DFT results

Calculations on La3O3(BO3) (P-3) with r²SCAN yield a density of 5.45 g/cm³, an energy above competing phases of 204 meV/atom and a cohesive energy of 6.82 eV/atom.
With r²SCAN, we obtain for RbLaSiO4 (P212121) a density of 5.18 g/cm³, an energy above competing phases of 2 meV/atom and a cohesive energy of 6.11 eV/atom.
Calculations on Ca3Mg2Cu2Sb4 (P-3m1) with r²SCAN yield a formation energy of -0.82 eV/atom.
With r²SCAN, we obtain for YZrCoNiSb2 (R3m) (temperature: 300) a lattice thermal conductivity along c at 300 K by the Boltzmann equation in r2SCAN of 9.47 W/(m K).
Calculations on the (110) surface of MgAl2O4 spinel (Fd-3m) with r²SCAN yield a surface energy of 2.06 J/m2. Experimentally, MgAl2O4 (spinel, Fd-3m) has a mean surface energy of 1.8 J/m² (surface enthalpy, derived indirectly, oxide melt solution calorimetry).
With r²SCAN, we obtain for LaRhPdSn2(010) (P2_1/m) a surface energy of 1.05 J/m2.
With Boltzmann equation in r2SCAN, we obtain for CsSnBi (Cmc21) a share of the lattice thermal conductivity that is tunnelling between modes at 300 K by the Boltzmann equation in r2SCAN of 23.31 %, a ratio of the best direction's lattice thermal conductivity to the worst's at 300 K by the Boltzmann equation in r2SCAN of 1.40, a lattice thermal conductivity in its worst direction at 300 K by the Boltzmann equation in r2SCAN of 0.17 W/(m K), a mean width of the phonons, as a share of their frequency, at 300 K by the Boltzmann equation in r2SCAN of 5.34 % and a mean lattice thermal conductivity in r2SCAN at 300 K of 0.20 W/(m K).
Calculations on Cs2Hf6O13 (C2/m) with r²SCAN yield a net magnetic moment of 0.00 μB/atom.
With r²SCAN, we obtain for HfZrO4 (P-4m2) an electronic permittivity of 4.90, a lowest optical vibration at Γ of 78 cm⁻¹, a highest vibration at Γ, with the longitudinal shift of 735 cm⁻¹ and a mean frequency of the polar vibrations of 84 cm⁻¹.
With r2SCAN+rVV10, we obtain for LiLa3Y3Al3Te2Se12 (P3) a formation energy of -1.74 eV/atom.
Calculations on PbPtSe3 (R-3) with HSE06 yield a calculated least direct gap of 0.72 eV.
Calculations on Pt2Te3 (R-3m) (spin-orbit: if heavy) with the Boltzmann equation for a metal (r2SCAN, scaled by Ziman's formula, with PBEsol's spin-orbit correction) yield a phonon-limited resistivity at 77 K by Ziman's formula in r2SCAN, with any correction for spin-orbit coupling of 6.43 μΩ cm.
Calculations on YNbB4(010) (Pmmm) with r²SCAN yield a surface energy of 2.67 J/m2.
Calculations on CrBO3 (R-3c) (temperature: 300) with Boltzmann equation in r2SCAN+U (remark: without scattering by spins) yield a mean lattice thermal conductivity at 300 K by the Boltzmann equation in r2SCAN+U of 49.46 W/(m K), a lattice thermal conductivity in r2SCAN+U at 300 K in the worst direction of 46.4 W/(m K) and a ratio of the best direction's lattice thermal conductivity to the worst's at 300 K by the Boltzmann equation in r2SCAN+U of 1.10.
With Meep, on r2SCAN, we obtain for W3MoRe2C6 (P-6) a wire-grid extinction ratio at 365 nm of 58.6 dB and a wire-grid transmittance at 365 nm of 58 %.
With HSEsol, we obtain for WO3 (Pcc2) a volume of 15.1 Å³/atom. Experimentally, WO3 (P21/c) has a volume of 13.24 Å³/atom (diffraction).